DFT results

| Crystal | Space group | System | Theory | Remark | Result | experiment |
|---|---|---|---|---|---|---|
| CaAgO2 | P4/mmm, no. 123 | - | MACE-MPA-0 (machine-learned potential) | - | energy of formation -1.58 eV/atom | - |
| BiPSe3 | R3m | at 3 GPa | PET-OMat-S+D3(BJ) (machine-learned potential) | - | volume 22.5 Å³/atom | - |
| BiNbO4 | C2/c | +2% biaxial strain in the (001) plane | LC-ωPBE | - | calculated band gap 8.95 eV | unstrained BiNbO4 (phase not stated): band gap = 2.6 eV |
| MgZr6Sn | P-6m2, no. 187 | - | DFT (r2SCAN) | - | volume 22.4 Å³/atom | - |
| Sb2Te2Se | Immm, no. 71 | - | HISS | - | calculated band gap 0.00 eV | Sb2Te2Se (alloy, R-3m): band gap = 0.24 eV (300 K, infrared transmission) |
| CsZn2BO3Cl2 | R32, no. 155 | - | TASK | - | mean electron mass 0.59 m_e | - |
| Nb3Se2Te4 | P3m1 | - | optB88-vdW | - | density of states within about 0.2 eV of the Fermi level 1.071 states/eV per atom | - |
| Li6PN | P-3m1 | 2 + 2 superlattice | DFT (PBEsol) | - | hole mass (harmonic mean over directions) 0.597 m_e | - |
| ordered Zn0.5Cd0.5P2 | Pc, no. 7 | shear strain of +3% between the [010] and [001] directions | DFT (r2SCAN) | - | mean distance to the nearest neighbour 2.266 Å; shortest distance from Zn to its first shell of neighbours 2.371 Å; longest distance from Zn to its first shell of neighbours 2.458 Å | - |
| BaTeS2 | P4mm, no. 99 | - | HSE12s | - | density of states within about 0.4 eV of the Fermi level 0.084 states/eV per atom; highest zone-centre vibration of the computed cell 269.2 cm⁻¹ | - |
| BaRhPO6 | P312, no. 149 | - | DFT (PBEsol) | - | lowest optical phonon at the zone centre (negative if imaginary) 93.06 cm⁻¹ | - |
| LiCdAlTe3 | Cm, no. 8 | - | MACE-MPA-0 (machine-learned potential) | without LO-TO splitting | top optical phonon 339 cm-1 | - |
| beta-cristobalite SiO2 | I-42d | +3% biaxial strain in the (110) plane | evGW@r2SCAN | - | calculated smallest direct gap 9.856 eV | unstrained SiO2 (P42/mnm): optical gap = 8.75 eV (single crystal, 290 K, optical absorption threshold) |
| Co2Ni3Ru3 | Immm, no. 71 | - | hybrid DFT (HSE06) | - | density of states within about 0.4 eV of the Fermi level 0.429 states/eV per atom; spin polarisation near the Fermi level -41.26 %; largest spin moment on one atom 2.157 μB | - |
| CsMg4Sb3 | P4/mmm, no. 123 | - | MACE-MPA-0 (machine-learned potential) | - | volume 33.0 Å³/atom | - |
| CaAuLi | Imm2, no. 44 | at 4.5 GPa | hybrid DFT (HSE06) | - | calculated band gap 0.00 eV | CaAuLi (Pnma) at ambient pressure: band gap = 0 eV (metallic, no gap) |
| hexagonal Ni3Sn | - | - | DFT-LDA | - | lowest optical phonon at the zone centre (negative if imaginary) 103.9 cm⁻¹ | - |
| ordered Sc0.75Al0.25N | Amm2, no. 38 | - | hybrid DFT (HSE06) | - | volume 13.8 Å³/atom | - |
| AgGa3As2Te2 | P-4m2 | - | hybrid DFT (HSE06) | - | calculated band gap 0.67 eV | - |
| B19 WIr | Pmma | - | TM | - | density of states within about 0.2 eV of the Fermi level 0.611 states/eV per atom; mean Fermi velocity 5.790 10⁵ m/s | - |
| VPd2Pt | P4/mmm, no. 123 | - | hybrid DFT (HSE06) | - | volume 14.7 Å³/atom | - |
| anti-K2NiF4-type Ca4Bi2O | - | - | DFT-LDA | - | calculated band gap 0.63 eV | - |
| MgPb4SSe4 | R3m | - | PET-OMAD-S (machine-learned potential) | - | volume 33.9 Å³/atom | - |
| Cd3IrAu2 | P4/mmm, no. 123 | - | MACE-MPA-0 (machine-learned potential) | doubtful: it relaxed to a cell whose proportions differ from the given one's by over 8% | shear modulus (Hill average) 26.98 GPa; Young's modulus (Hill average) 74.57 GPa; elastic constant C11 136.9 GPa; elastic constant C12 78.17 GPa; elastic constant C13 98.94 GPa; elastic constant C33 119.5 GPa | - |
| In3AlNAs3 | Pmm2, no. 25 | at 2 GPa | PET-OMat-S (machine-learned potential) | - | volume 22.9 Å³/atom | - |
| Nb3VP4 | P3m1, no. 156 | using the Hf3VP4 cell parameters | DFT (PBEsol) | without LO-TO splitting | top optical phonon 365 cm-1 | - |
| Mg2PbGeP4 | I-4, no. 82 | using the Mg2PbGeAs4 cell parameters | MACE-MPA-0 (machine-learned potential) | - | lowest optical phonon at the zone centre (negative if imaginary) 75.56 cm⁻¹ | - |
| NaRhSe2 | R3m, no. 160 | - | DFT (r2SCAN) | doubtful: two programs disagree under PBEsol | hole mass (harmonic mean over directions) 1.823 m_e | - |
| Mg2GeZnO4 | Pmm2, no. 25 | - | optB88-vdW | - | hole mass (harmonic mean over directions) 0.822 m_e | - |
| LaAg2Al2 | I4/mmm, no. 139 | under uniaxial strain of +3% in the [110] direction | vdW-DF3-opt2 | without LO-TO splitting | top optical phonon 347 cm-1 | - |
| rutile tin dioxide | P42/mnm, no. 136 | biaxially strained by -1% in the (110) plane | DFT (PBEsol) | - | lowest optical phonon at the zone centre (negative if imaginary) 87.86 cm⁻¹; mean lattice thermal conductivity at 300 K 39.12 W/(m K); lattice thermal conductivity across the c axis at 300 K 32.68 W/(m K); lattice thermal conductivity along the c axis at 300 K 51.98 W/(m K); mean lattice thermal conductivity at 300 K with a single isotope of each element 41.26 W/(m K) | unstrained SnO2 (P42/mnm): thermal conductivity = 30.3 W/(m K) (ceramic, 311 K, 98% SnO2, bulk density 6.62 g/cm3), thermal conductivity = 98 W/(m K) (along c, 300 K); unstrained SnO2 (rutile, P42/mnm): thermal conductivity = 55 W/(m K) (in the basal plane) |
| MgAg4Zn2Ga | P4/mmm, no. 123 | - | DFT (PBEsol) | - | energy of formation -0.10 eV/atom | - |